UMn4P2 (uranium manganese phosphide) (#136), (100) face, 10.4 Å thick by DFT-PBEsol (remark: doubtful: the cells may be in different spin or electronic states, so their differences needn't come from the stated change) → work function 4.64 eV
Sc2Co2Si (Immm), (100) surface, 7.5 Å film by HISS (remark: doubtful: it includes the strain energy of another functional's geometry) → surface energy 1.94 J/m2
Sb3AsS6, iodine atom occupying a sulfur lattice site (site 4 of 6) in a sheet, 1-in-18 replacement by hybrid DFT (HSE06) (remark: doubtful: it relaxed to a cell whose proportions differ from the given one's by over 8%) → theoretical widest gap near the Fermi level 1.119 eV, theoretical gap between filled and empty levels 0.000 eV
Fe5CoNi4 intermetallic (#123), (110) face, 7.0 Å thick by DFT (r2SCAN) → net magnetic moment 1.96 μB/atom
LaYAgAl (P4mm), Pb substituting for Al, 1 in 8 by HSE03 → density of states within about 0.4 eV of the Fermi level 0.587 states/eV per atom
orthorhombic SiS2 (#72), lead atom occupying a silicon lattice site, with 6.25% lead by DD-RSH-CAM → theoretical widest gap near the Fermi level 3.825 eV, theoretical gap between filled and empty levels 3.825 eV
CoBaSO (#11), lanthanum atom occupying a barium lattice site, 1-in-8 replacement by hybrid DFT (HSE06) → lattice constant a 3.985 Å, lattice constant b 6.053 Å, lattice constant c 6.659 Å, mean distance from the doped site to its 4 nearest neighbours 2.480 Å, change in volume per atom -1.725 %
rock-salt CrN (#225) by DFT (LDA) (remark: not the ground state; doubtful: the result may owe much to the strain of another method's geometry) → largest spin moment on one atom 2.001 μB; vs lab value: ordered moment = 2.4 μB (for Cr, in the orthorhombic phase below the Néel point, by neutron diffraction)
alpha-TeVO4(001) surface, 12.1 Å thick by r²SCAN+rVV10 → theoretical band gap 0.84 eV
Mg2GaBiN4 (magnesium gallium bismuth nitride) (#26) by DFT (r2SCAN) → theoretical band gap 0.35 eV
AlNb4C2P(11-20) surface (#187), 4.8 Å thick by DFT (r2SCAN) → density of states within about 0.2 eV of the Fermi level 0.593 states/eV per atom
FeCoNi3 intermetallic (#8) by optB86b-vdW → net magnetic moment 1.22 μB/atom
Ge6SSe4Te (#1), neutral copper interstitial defect, vs. pure elements, 24 atoms/cell by PET-MAD-S 1.6 (machine-learned potential) (remark: doubtful: this method may have relaxed the cell to another structure than the given one) → formation energy 0.97 eV
BiVO4 (bismuth vanadium oxide) (#52), molybdenum atom occupying a vanadium lattice site, 1-in-8 replacement by DFT-PBEsol → net spin moment of the cell 1 μB, largest spin moment on one atom 0.218 μB
GaSI (#31) by DFT (LDA) → theoretical widest gap near the Fermi level 0.863 eV, theoretical gap between filled and empty levels 0.863 eV
SrTaIr2Al intermetallic (#119), (100) face, 4.2 Å thick by DFT-PBEsol → work function 3.60 eV
RuPt4Pd (P4/mmm), neutral Pd vacancy, 54-atom cell, from the pure elements by DFT-PBEsol → formation energy 1.29 eV
Ba2Pt3 intermetallic (#64) by PET-OMAD-S (machine-learned potential) → bulk modulus 78 GPa
PtPd3Au2 intermetallic (#123), neutral platinum-on-gold antisite, calculated in a cell of 24 atoms by hybrid DFT (HSE06) → density of states within about 0.4 eV of the Fermi level 0.812 states/eV per atom
Ta(311) surface (#229), 6.4 Å thick by DFT (r2SCAN) → surface energy 2.93 J/m2; vs lab value: Ta (Im-3m): mean surface energy = 2.5 J/m² (solid at melting point)
MgNi2Al (Fm-3m) by BLYP → density of states within about 0.2 eV of the Fermi level 0.532 states/eV per atom, mean Fermi velocity 6.162 10⁵ m/s
TaNb2MoW12 (Fmmm) by PET-OMat-S (machine-learned potential) → transverse speed of sound in a polycrystal 2.582 km/s, elastic Debye temperature 338.1 K
FePd8 intermetallic (#139), (100) face, 8.2 Å thick by r²SCAN+rVV10 (remark: doubtful: it includes the strain energy of another functional's geometry) → surface energy 2.21 J/m2
Cs2PtF6 (cesium platinum fluoride) (#164), (10-10) face, 10.7 Å thick by DFT (r2SCAN) → electron affinity 2.68 eV
Nb4AgSnC2 (niobium silver tin carbide) (#187), neutral silver vacancy defect, calculated in a cell of 32 atoms by DFT-PBEsol → density of states within about 0.4 eV of the Fermi level 0.560 states/eV per atom
Mn2CoPtNi8 intermetallic (#10) by DFT (LDA) → density of states within about 0.4 eV of the Fermi level 1.482 states/eV per atom, spin polarisation near the Fermi level -12.71 %, largest spin moment on one atom 3.075 μB
NdP5 (neodymium phosphide) (#11), (001) face, 5.2 Å thick by DFT-PBEsol (remark: doubtful: the result may owe much to the strain of another method's geometry) → work function 4.36 eV
CsCuBr3 (cesium copper bromide) (#139), (100) face, 7.3 Å thick by DFT (LDA) → surface energy 0.31 J/m2
Sc2RuZn4 intermetallic (#129), cadmium atom occupying a zinc lattice site, 1-in-16 replacement by r²SCAN+rVV10 → substitution energy 0.55 eV
Bi2As2Se4TeS (P2/m) by HSE06+D3(BJ) → theoretical band gap 0.69 eV
ordered BeGe0.5Si0.5As2 (#82) by vdW-DF-cx (remark: doubtful: it includes the strain energy of another functional's geometry) → formation energy -0.18 eV/atom
CoAuSn6 intermetallic (#148) by DFT-PBEsol → density of states within about 0.2 eV of the Fermi level 0.538 states/eV per atom